2H-WS2 in P6_3/mmc / optB88-vdW / atomic volume 18.4 Å³/atom [measured: volume 17.68 Å³/atom (diffraction)]